Within r²SCAN, Rh₂Gd₃B₂N₃ (I4/mmm) is found to have an average volume per atom of 13.5 Å3/atom.
BeIr₂LuB (I4mm) was studied in r²SCAN, where its average volume per atom equals 13.8 Å3/atom.
Within r²SCAN, SnMg₂Li (I4/mmm) is found to have an average volume per atom of 21.0 Å3/atom.
Within r2SCAN+rVV10, K2SiP2 (Ibam) is found to have an average volume per atom of 26.6 Å3/atom.
ZnKAs (P6₃/mmc) was studied in r²SCAN, where its average volume per atom equals 26.2 Å3/atom. Experiment gives ZnKAs (P63/mmc) a volume of 26.43 Å³/atom (diffraction).
Within r2SCAN+rVV10, AlLa₂Cl (R3̄m) is found to have an average volume per atom of 28.9 Å3/atom.
Within r²SCAN, La₂CaO₃Te (C2/m) is found to have an average volume per atom of 20.6 Å3/atom.
AuSrSi (P6̄m2) was studied in r²SCAN, where its average volume per atom equals 24.5 Å3/atom.
Tc3As7 (Im-3m) was studied in r²SCAN, where its average volume per atom equals 16.8 Å3/atom.
Within r2SCAN+rVV10, Ba2Rh3Pt (R-3m) is found to have an average volume per atom of 20.1 Å3/atom.
HfThN₂ (R3̄m) was studied in r²SCAN, where its average volume per atom equals 14.1 Å3/atom.
TeICl (P21/m) was studied in optB86b-vdW, where its average volume per atom equals 32.8 Å3/atom.
ZnMgK₄O₄ (Pban) was studied in r²SCAN, where its average volume per atom equals 16.7 Å3/atom.
U₅K₈Cs₂O₂₀ (C2/m) (spin-restricted) was studied in r2SCAN+rVV10, where its average volume per atom equals 18.0 Å3/atom.
Within r2SCAN+rVV10, Ba2AsCl (R-3m) is found to have an average volume per atom of 36.3 Å3/atom.
VNaCs₂Cl₆ (Fm3̄m) was studied in r2SCAN+rVV10, where its average volume per atom equals 26.9 Å3/atom. Experimentally, it has a volume of 27.72 Å³/atom (296 K, diffraction).